## Co2NiAl2 (R3m)
r²SCAN results
cell parameter a: 3.988 angstrom
lattice parameter c: 12.68 angstrom
calculated density: 6.576 g/cm3
nearest-neighbor distance averaged over all atoms: 2.435 angstrom

## Ga5Al2P4Sb3 (R3m), +2.4% biaxial strain in the (10-10) plane
r²SCAN results
mean atomic volume: 24.8 Å3/atom

## trigonal KSc2I6 (P-31m)
GGA-PBEsol results
mean atomic volume: 40.9 Å3/atom

## AuPt2CoGe2 (P-6m2)
HSE results
computed band-gap energy: 0.00 eV

## orthorhombic Bi2PbO5 (Cmc2_1)
LDA results
electron band mass: 0.52 m_e

## hexagonal Zr3NbSb2As2 (P-6m2)
r²SCAN results
density of states N(E) averaged over approximately EF ± 0.4 eV: 0.419 states/eV per atom

## monoclinic WV2O6 (C2)
HSE results
remark: not the ground state
maximum site-projected spin moment: 1.429 μ_B
measured: WV2O6 (P42/mnm): ordered moment 0.9 μB (for V, neutron powder diffraction)

## triclinic C16H30Si2 (P-1), under 2 GPa pressure
LDA results
remark: doubtful
electron band mass: 3.56 m_e